DFT results

hexagonal TiCuGe [#186] | r2SCAN | calculated density 7.11 g/cm3 | energy relative to competing phases 62 meV/atom | crystal binding energy relative to isolated atoms 4.57 eV/atom | DOS(E_F) 0.44 per eV per atom
orthorhombic Pd₃Pb₂S₂ [#65] | PBE | ΔE_f -0.30 eV/atom
BaN2 [C2/c] | r2SCAN+rVV10 | volume per atom 18.1 Å³/atom; vs experiment: volume 18.37 Å³/atom (295 K, diffraction)
NaLiFe2Te4 [I-42m] | r2SCAN+rVV10 | maximum local moment m_max 3.47 Bohr magnetons | saturation magnetic polarisation J_s 0.00 T
PdCl2 [C2/m] | HSE06+D3 | magnetic moment per atom 0.00 μB per atom
trigonal Ni₂PdO₆ [#162] | HSE06 | calculated minimum direct band gap 2.63 eV
orthorhombic CsTaS₃ [#33] | r2SCAN | magnetic moment per atom 0.00 μB per atom
monoclinic KFe₂(PO₄)₂ [#14] | r2SCAN+U | volume per atom 12.6 Å³/atom
rhombohedral TlHgF₃ [#161] | HSE06 | magnetic moment per atom 0.00 μB per atom
BiOF [Pnma] | HSE06 | calculated electronic band gap 4.63 eV; vs experiment: BiOF (P4/nmm): optical gap 3.67 eV (from a Tauc plot for an indirect gap, at an unstated temperature, by diffuse reflectance, on a powder)
cubic CaZn [#221] | r2SCAN | magnetic moment per atom 0.00 μB per atom
monoclinic Sm₂O₃ [#12] | HSE06 | volume per atom 14.9 Å³/atom; vs experiment: volume 14.97 Å³/atom (diffraction)
Mn2Se2S [Fddd] | r2SCAN | ΔE_f -0.81 eV/atom
Nb6IrAs [Pm-3] | r2SCAN | calculated density 10.06 g/cm3 | energy relative to competing phases 102 meV/atom | crystal binding energy relative to isolated atoms 6.47 eV/atom | DOS(E_F) 0.92 per eV per atom
orthorhombic LiCuGe [#38] | r2SCAN | calculated density 5.70 g/cm3 | crystal binding energy relative to isolated atoms 3.32 eV/atom | DOS(E_F) 0.213 per eV per atom
tetragonal KB₅C [#99] | r2SCAN | calculated density 2.49 g/cm3 | energy relative to competing phases -91 meV/atom | crystal binding energy relative to isolated atoms 5.83 eV/atom
CoSnO3 [R-3] | PBE | volume per atom 11.7 Å³/atom
rhombohedral Ca₅Pt₉Si₄ [#166] | r2SCAN | magnetic moment per atom 0.00 μB per atom
KBa3MgSb3 [Pm] | HSE06 | ΔE_f -1.01 eV/atom
shandite-type Ni₃Sn₂S₂ | r2SCAN+rVV10 | magnetic moment per atom 0.00 μB per atom
MgMn3Te4 [I-42m] | r2SCAN+rVV10 | maximum local moment m_max 4.32 Bohr magnetons | saturation magnetic polarisation J_s 0.00 T | energy advantage of parallel spin alignment over the best alternative arrangement -224.1 meV per magnetic atom
tetragonal TiSnF₈ [#123] | r2SCAN+rVV10 | calculated density 4.31 g/cm3 | energy relative to competing phases 39 meV/atom | crystal binding energy relative to isolated atoms 4.67 eV/atom
orthorhombic ScGeF₅ [#40] | r2SCAN+rVV10 | volume per atom 15.7 Å³/atom
triclinic Na₃Sc(BO₃)₂ [#2] | HSE06 | calculated electronic band gap 5.49 eV